First-principles data

1. Rb2AgP (space group Cmcm): r2SCAN+rVV10 density 4.23 g/cm³, energy above competing phases -55 meV/atom, cohesive energy 2.51 eV/atom
2. CsTc3Te3 (space group P63/m): r2SCAN+rVV10 formation energy -0.44 eV per atom
3. Li3RhIn2 (space group Cmmm): r²SCAN volume 17.1 Å³ per atom
4. Y3Cu4Si4 (space group Immm): GGA-PBE density 5.64 g/cm³, energy above competing phases 0 meV/atom, cohesive energy 4.73 eV/atom, states at Fermi level 0.22 per eV per atom
5. LiCa2Tl (space group Fm-3m): r²SCAN density 4.26 g/cm³, energy above competing phases -18 meV/atom, cohesive energy 2.32 eV/atom, states at Fermi level 0.50 per eV per atom
6. InIrF6 (space group R-3): r²SCAN density 6.58 g/cm³, energy above competing phases 20 meV/atom, cohesive energy 4.00 eV/atom
7. PtAl2Cl2 (space group P-3m1): r2SCAN+rVV10 magnetic moment 0.00 μB per atom
8. CaZr3Co2Si4 (space group Cm): r²SCAN (remark: the magnetic order is undecided) largest atomic moment 0.89 μB, magnetisation 0.00 T, size of the spin polarisation at Fermi level 0.0 %, lead of parallel spins over the best other order -2 meV per magnetic atom
9. NiFeOF3 (space group P-1): r2SCAN+rVV10 computed band gap 1.27 eV
10. CuCl2 (cupric chloride) (space group I41/a): r2SCAN+rVV10 largest atomic moment 0.58 μB, magnetisation 0.19 T, lead of parallel spins over the best other order 4 meV per magnetic atom; vs experiment: CuCl2 (C2/m): ordered moment = 0.5 μB (for Cu, at 2 K, by neutron diffraction, on a powder)
11. BaCrRuH6 (space group I41md): r²SCAN volume 12.1 Å³ per atom
12. NaYPb (space group F-43m): r²SCAN computed least direct gap 0.92 eV